Task: estimate the DFT-PBEsol result for alpha-molybdenum trioxide (remark: without LO-TO splitting).
Answer: highest-frequency Γ mode without LO–TO splitting 1037 cm-1
Measurements on MoO3 (Pnma) find a highest zone-centre phonon of 995 cm⁻¹ (α, orthorhombic, powder, Raman-active modes only, Raman scattering).

Q: What does B3LYP give for 3R-copper indium oxide (remark: without LO-TO splitting)?
A: The highest-frequency Γ mode without LO–TO splitting is 655 cm-1.
Experiment gives it a highest zone-centre phonon of 678 cm⁻¹ (3-layer polytype, powder, Raman).

Task: estimate the r2SCAN+D3 result for rock-salt LiBr (space group Fm-3m) (remark: without LO-TO splitting).
Answer: highest-frequency Γ mode without LO–TO splitting 178 cm-1
Experimentally, LiBr (Fm-3m) has a highest zone-centre phonon of 171 cm⁻¹ (film, 295 K, far-infrared transmission minimum).

Q: What does DFT-PBEsol give for chalcostibite copper antimony disulfide (remark: without LO-TO splitting)?
A: The highest-frequency Γ mode without LO–TO splitting is 343 cm-1.
Measurements on CuSbS2 (chalcostibite, Pnma) find a highest zone-centre phonon of 335 cm⁻¹ (film, Raman).

Q: What does BEEF-vdW give for rock salt lithium chloride (remark: without LO-TO splitting)?
A: The highest-frequency Γ mode without LO–TO splitting is 168 cm-1.
Experiment gives LiCl (Fm-3m) a highest zone-centre phonon of 201 cm⁻¹ (film, far-infrared transmission).

Q: What does r2SCANh give for rock salt rubidium fluoride (space group Fm-3m) (remark: without LO-TO splitting)?
A: The highest-frequency Γ mode without LO–TO splitting is 159 cm-1.
When RbF (Fm-3m) is measured, the highest zone-centre phonon is 156 cm⁻¹ (far-infrared reflection).

Q: What does SCAN give for rhombohedral chromium tribromide (remark: without LO-TO splitting)?
A: The highest-frequency Γ mode without LO–TO splitting is 306 cm-1.
Experimentally, it has a highest zone-centre phonon of 278 cm⁻¹ (rhombohedral BiI3 type, single crystal, Raman spectroscopy).

Q: What does optB86b-vdW give for CsCl-type TlBr (space group Pm-3m) (remark: without LO-TO splitting)?
A: The highest-frequency Γ mode without LO–TO splitting is 44 cm-1.
Experiment gives it a zone-centre TO phonon of 43 cm⁻¹ (infrared reflectivity oscillator fit).

Task: estimate the PBE0 result for rock salt niobium carbide (remark: without LO-TO splitting).
Answer: highest-frequency Γ mode without LO–TO splitting 549 cm-1
Experiment gives it a zone-centre TO phonon of 17 THz (zone-centre optical mode, TO and LO not distinguished).

Q: What does DFT-PBEsol give for cubic strontium titanate (space group Pm-3m) (remark: without LO-TO splitting)?
A: The highest-frequency Γ mode without LO–TO splitting is 533 cm-1.
When it is measured, the highest zone-centre phonon is 546 cm⁻¹ (cubic perovskite, earlier experimental reports).

Task: estimate the BEEF-vdW result for 9R-barium ruthenate (space group R-3m) (remark: without LO-TO splitting).
Answer: highest-frequency Γ mode without LO–TO splitting 606 cm-1
In experiments on it, the highest zone-centre phonon is 625 cm⁻¹ (9-layer polytype, single crystal, 300 K, Raman scattering).

Q: What does revPBE give for tetragonal barium tungstate (remark: without LO-TO splitting)?
A: The highest-frequency Γ mode without LO–TO splitting is 897 cm-1.
In the lab, it shows a highest zone-centre phonon of 925 cm⁻¹ (spontaneous Raman).

Task: estimate the DFT-r2SCAN result for gray tin (tin) (remark: without LO-TO splitting).
Answer: highest-frequency Γ mode without LO–TO splitting 188 cm-1
Experiment gives Sn (diamond cubic (alpha-Sn), Fd-3m) a highest zone-centre phonon of 198 cm⁻¹ (film, 300 K, Raman spectroscopy).

Q: What does r2SCAN+D3 give for ZrSnS3 (space group Pnma) (remark: without LO-TO splitting)?
A: The highest-frequency Γ mode without LO–TO splitting is 338 cm-1.
Experimentally, it has a highest zone-centre phonon of 331.5 cm⁻¹ (single crystal, 5 K, Raman).

Task: estimate the RPBE result for ilmenite cobalt titanate (remark: without LO-TO splitting).
Answer: highest-frequency Γ mode without LO–TO splitting 626 cm-1
In experiments on CoTiO3 (R-3), the highest zone-centre phonon is 693 cm⁻¹ (ilmenite, single crystal, 300 K, polarized Raman scattering).

Q: What does LAK give for zinc-blende InP (space group F-43m) (remark: without LO-TO splitting)?
A: The highest-frequency Γ mode without LO–TO splitting is 291 cm-1.
Experiment gives it a highest zone-centre phonon of 304 cm⁻¹ (at room temperature, by Raman scattering, on a single crystal).